InAl2P2Sb(100) surface [I-4m2], 4.1 Å thick film | PBEsol | VBM depth below vacuum 4.98 eV
InAuCuBi(11-20) surface [P3m1], 4.3 Å thick film | r2SCAN | surface energy per unit area 0.67 J/m²
Ra2AsI(11-20) surface [R-3m], 4.9 Å thick film | HSE06 | VBM depth below vacuum 3.31 eV
CaLaAuCu [F-43m] | vdW-DF3-opt1 | near-Fermi-level density of states (DOS, window half-width ≈ 0.4 eV) 0.659 states/eV per atom
CoPt2Ni, thin film exposing the (100) face, film thickness ca. 9 Å, Miller indices {110} in the underlying tetragonal lattice, Ru substitution at the outermost Pt positions | HISS | magnetic moment per atom 1.43 μB/atom
PbSnPo2(11-20) surface [R-3m], 6.9 Å thick film | HSE06 (remark: doubtful: it includes the strain energy of another functional's geometry) | surface energy per unit area 0.41 J/m²
NpSeO5, Sc-on-Np substitution (Sc_Np) in a sheet, 1 of 4 replaced | PBEsol | VBM depth below vacuum 7.65 eV
AgF2 [Pbcn], (010) surface, 5.3 Å film | HISS+SOC | computed electronic band gap 0.57 eV [expt.: bulk AgF2 (alpha-AgF2, Pbca): band gap = 2.2 eV (ceramic, spectroscopic ellipsometry)]
NiV2S4(001) surface [C2/m], 15.6 Å thick film | AM05 | near-Fermi-level density of states (DOS, window half-width ≈ 0.2 eV) 0.754 states/eV per atom
Sr4N2BrI [R-3m], neutral vacancy on the Sr sublattice (V_Sr) (site 1 of 2), 32-atom supercell | r2SCAN | avg. 1NN radial relaxation around the defect (+ outward, − inward) 0.236 Å | maximum host-atom displacement 0.238 Å
MgPt3O6 [Cmmm], Li-on-Mg substitution (Li_Mg), 1 of 4 replaced | PBEsol | energy of substitution 2.10 eV
Hf8CN7 [P2/m], neutral vacancy on the N sublattice (V_N) (site 3 of 5), 32-atom supercell | r2SCAN+D3(BJ)+SOC | near-Fermi-level density of states (DOS, window half-width ≈ 0.4 eV) 0.247 states/eV per atom